Simulation summary

compound & symmetry & system & method & mean atomic volume [Å3/atom] & experiment \\
\hline
H2NiO2 & P-3m1 & at 2 GPa & rev-vdW-DF2 & 7 & H2NiO2 (P-3m1) at ambient pressure: volume = 7.80 Å³/atom (293 K, diffraction) \\
SiSe$_2$ & P3$_1$21, #152 & +1% biaxial strain in the (0001) plane & RPBE & 29 & unstrained SiSe2 (Ibam): volume = 28.25 Å³/atom (diffraction) \\